| Formula | Symmetry | Case | Method | Remark | Result | experimental value |
|---|---|---|---|---|---|---|
| ordered AlP0.25As0.5Sb0.25 | #160 | +2% axial strain in the [0001] direction | r2SCAN | - | cell volume per atom 24 Å3/atom | - |
| Ba3Sb2O8 | #166 | -2.4% equibiaxial strain in (0001) | PBEsol+D3 | - | theoretical minimum vertical band gap 2.769 eV | - |
| CsPdBr3 | #12 | +3% equibiaxial strain in (100) | r2SCAN | - | energy difference ΔE with respect to the unstrained lattice 2.228 meV/atom; ⟨σ∥⟩ (tension positive) 0.291 GPa | - |
| KTaSe2 | #187 | - | HSE06 | - | theoretical minimum vertical band gap 1.387 eV | - |
| TiMo2SiC4 | #156 | - | r²SCAN+SOC | - | formation energy from the elements 0.1 eV/atom | - |
| MoFe2Rh | I4/mmm | - | PBEsol+DMFT | - | largest persistent d-electron local moment in the paramagnet 0.685 Bohr magnetons; largest instantaneous d-electron local moment 1.971 Bohr magnetons; quasiparticle mass enhancement 1/Z 1.731 | - |
| HfVF6 | Fm-3m | - | HSE06 | - | lowest ω_opt(Γ) (< 0 if imaginary) 28.84 cm-1 | - |
| Hf2Ta3N4 | #164 | - | WC | doubtful: it includes the strain energy of another functional's geometry | formation energy from the elements -1.4 eV/atom | - |
| WTi3Si2Ge2 | #47 | - | MACE-MPA-0 (machine-learned potential) | without LO-TO splitting | highest phonon wavenumber at q = 0 (without LO–TO splitting) 328 cm-1 | - |
| Al3ScO6 | #148 | - | r²SCAN+D3(BJ) | - | low-frequency dielectric constant 39 | - |
| ordered Ta0.75Nb0.25SbO | #1 | - | PBEsol | - | density of states within about 0.4 eV of the Fermi energy 0.415 states/eV per atom | - |
| CaMg2Sb2 | #164 | +3% equibiaxial strain in (0001) | HSE06@PBE | - | theoretical electronic band gap 1.0 eV | - |
| Ga2Al2N3Sb | #38 | - | r2SCAN | - | theoretical electronic band gap 0.0 eV | - |
| BP | #194 | - | HSE06 | - | density of states within about 0.2 eV of the Fermi energy 0.198 states/eV per atom; avg. Fermi velocity vF 12.68 10⁵ m/s | - |
| CaCdZn3Se5 | #44 | - | r2SCAN | - | lowest ω_opt(Γ) (< 0 if imaginary) 23.41 cm-1; mean high-frequency relative permittivity 5.833; directionally averaged long-wavelength refractive index 2.415 | - |
| CdSnO3 | #161 | - | DD-r²SCANH | - | theoretical electronic band gap 3.4 eV | CdSnO3 (Pnma): band gap 3.0 eV (powder) |